GaInNAs [No. 160], [11-20] axis strained uniaxially by +3% / GGA-PBEsol / lattice constant c: 19.61 Å / ρ_calc: 5.999 g/cc / nearest-neighbor distance averaged over all atoms: 2.223 Å / shortest In–X distance (X in the first shell): 2.161 Å / maximum first-shell bond length around indium: 2.161 Å / strain averaged over the two transverse directions: -0.839 %
Tl4Ga4SSe7 [P3m1] / PBE+D3(BJ) / E_form: -0.3 eV per atom
H4FePtO4 [P2/m] / rVV10 / atomic volume: 9 Å³ per atom
Al2GaInSb4 [No. 6] / GGA-PBE / Sb-site bond length averaged over the 4 nearest neighbours: 2.740 Å
gallium nitride (GaN) [No. 194] / PBE+D3(BJ) / E_form: 0.0 eV per atom; vs observed: GaN (P63mc): formation enthalpy = -160 kJ/mol (298 K, thermochemical tables)
cubic LAO [No. 221], +0.75% (001) biaxial strain / HSE06@PBE / calculated Eg^dir: 5.231 eV; vs observed: unstrained LaAlO3 (R-3c): band gap = 5.6 eV (single crystal, optical measurement)
W5Ti2 [No. 69], [001] axis strained uniaxially by -0.75% / PET-MAD-S 1.6 (machine-learned potential) / atomic volume: 16 Å³ per atom
GaAlSb2 [R3m] / GGA-PBEsol / atomic volume: 29 Å³ per atom
1T-chromium diselenide / rev-vdW-DF2 / atomic volume: 20 Å³ per atom
TiSiC2 [No. 160], [0001] axis strained uniaxially by +2% / HSE / calculated Eg^dir: 2.131 eV
MoWNbSi6 [No. 44], external pressure of 4 GPa / r²SCAN / atomic volume: 14 Å³ per atom
VTaN2 [No. 187] / LDA / average DOS within approximately ±0.2 eV of the Fermi level: 0.111 states/eV per atom
B2 thallium(I) chloride / WC / atomic volume: 26 Å³ per atom; vs observed: volume = 29.68 Å³/atom (diffraction)
Al5GaAs6 [No. 8], uniaxial strain ∥ [100]: +2%, transverse dimensions constant / GGA-PBE / nearest-neighbor distance averaged over all atoms: 2.492 Å / shortest Ga–X distance (X in the first shell): 2.506 Å / maximum first-shell bond length around gallium: 2.532 Å
SnRuPb2O6 [No. 87] / RPBE / average DOS within approximately ±0.2 eV of the Fermi level: 0.447 states/eV per atom / electron spin polarization in an energy window around EF: -94.93 % / maximum local spin moment: 1.329 μB
chalcopyrite ZnGeAs2 [I-42d], -3% uniaxial strain along [001] / GGA-PBE (remark: without LO-TO splitting) / highest-frequency Γ mode without LO–TO splitting: 260 cm^-1; vs observed: unstrained ZnGeAs2 (I-42d): highest zone-centre phonon = 276 cm⁻¹ (room-temperature micro-Raman)
SrLa2NiO5 [I4/mcm] / PBE+U / maximum local spin moment: 1.710 μB
wurtzite gallium arsenide / PBE+D3(BJ) / calculated E_gap: 0.4 eV; vs observed: GaAs (phase not stated): band gap = 1.43 eV (near room temperature)
Ti2ZrHfO8 [No. 21] / PBE0 / calculated E_gap: 4.5 eV
AsSbSeTe2, atomically thin sheet / GGA-PBE / calculated Eg^dir: 0.916 eV
L10 FeNi [No. 123] / revPBE / magnetic moment per atom: 1.6 μB per atom; vs observed: Fe0.5Ni0.5 (alloy, Fm-3m): saturation moment per atom = 1.69 μB (experimental value quoted from Swartzendruber et al.)
Ga4As3Sb [Amm2] / SevenNet-l3i5 (machine-learned potential) (remark: without LO-TO splitting) / highest-frequency Γ mode without LO–TO splitting: 215 cm^-1
TiMoSi2 [No. 187] / SCAN / atomic volume: 15 Å³ per atom
FeCo2Ni [C2/m] / GGA-PBEsol / calculated E_gap: 0.0 eV
diplatinum silicide (Pt2Si) [No. 194] / LDA / average DOS within approximately ±0.2 eV of the Fermi level: 0.400 states/eV per atom
Al2YLaO6 [No. 121], uniaxial strain ∥ [001]: -4.5%, transverse dimensions constant / r²SCAN / calculated Eg^dir: 4.441 eV
ordered In0.5Ga0.5Se [No. 160] / PBEsol+D3(BJ) / average electron effective mass: 0.06 m₀
GeP2Se4 [No. 119] / GGA-PBE (remark: doubtful) / average DOS within approximately ±0.2 eV of the Fermi level: 0.263 states/eV per atom
NiO [R-3m], +1.2% uniaxial strain along [0001] / LDA / maximum local spin moment: 1.162 μB; vs observed: unstrained NiO (rhombohedral, R-3m): ordered moment = 2 μB (for Ni, neutron diffraction)
ReSeTe, sheet / WC / average DOS within approximately ±0.2 eV of the Fermi level: 0.871 states/eV per atom
Zr2TiN3 [Immm] / GGA-PBE / average DOS within approximately ±0.2 eV of the Fermi level: 0.411 states/eV per atom / ħω_p (directional average): 7.474 eV / (ρλ)_avg over directions: 6.923 10⁻¹⁶ Ω m²
TiHfSrBaO6 [No. 216] / GGA-PBE / ρ_calc: 6.708 g/cc / nearest-neighbor distance averaged over all atoms: 2.176 Å / cell length a: 8.153 Å / Ti-site bond length averaged over the 6 nearest neighbours: 1.986 Å